Calculated properties

At the rigid-ion Morse (force field) level, cubic O₃SrTi (Pm3̄m) shows an energy relative to the P63/mmc structure of -74.17 meV/atom. At the r2SCAN level, CdO₄Sc₂ (Fd3̄m) shows a formation energy of -3.14 eV per atom. At the SevenNet-l3i5 (machine-learned potential) level, CaF₄Mn (I4/mcm) (+2.4% (001) biaxial strain) shows an energy relative to the unstrained cell of 6.433 meV/atom and a mean in-plane stress, positive in tension of 3.096 GPa. At the MACE-MPA-0+D3(BJ) (machine-learned potential) level, ordered Mg₀.₂Zn₀.₈O (C2/m) shows a lowest optical phonon at the zone centre (negative if imaginary) of 122.3 cm⁻¹. At the PBEsol level, Ag₃Bi (Pm3̄m) shows a lowest optical phonon at the zone centre (negative if imaginary) of 68.22 cm⁻¹. According to PW91, β-SnTe (external pressure of 3 GPa) has a volume of 31.4 Å³ per atom. When SnTe (Fm-3m) at ambient pressure is measured, the volume is 31.45 Å³/atom (diffraction). At the PBE level, AsGaSn₂Y₂ (Amm2) (-0.8% uniaxial strain parallel to [100]) shows a longest distance from Y to its first shell of neighbours of 3.424 Å and a mean transverse strain of 0.243 %. At the PBE level, GeMg₂O₆Ti (R3) (+0.8% (0001) biaxial strain) shows a strain normal to the (0001) plane of -0.486 %. According to PET-OMat-S (machine-learned potential), NiPd (P6̄m2) (remark: without LO-TO splitting) has a highest zone-center phonon of 245 cm⁻¹. At the PBEsol level, O3-NaO₂V (in the NaCrO₂ lattice) shows a magnetic moment of 0.50 μB per atom. At the PBEsol+D3 level, ordered GaSb₀.₅As₀.₅ (P3m1) (remark: doubtful: it includes the strain energy of another functional's geometry) shows a formation energy of -0.18 eV per atom. At the PBE+D3 level, FLi shows a volume of 8.0 Å³ per atom. When it is measured, the volume is 8.17 Å³/atom (diffraction).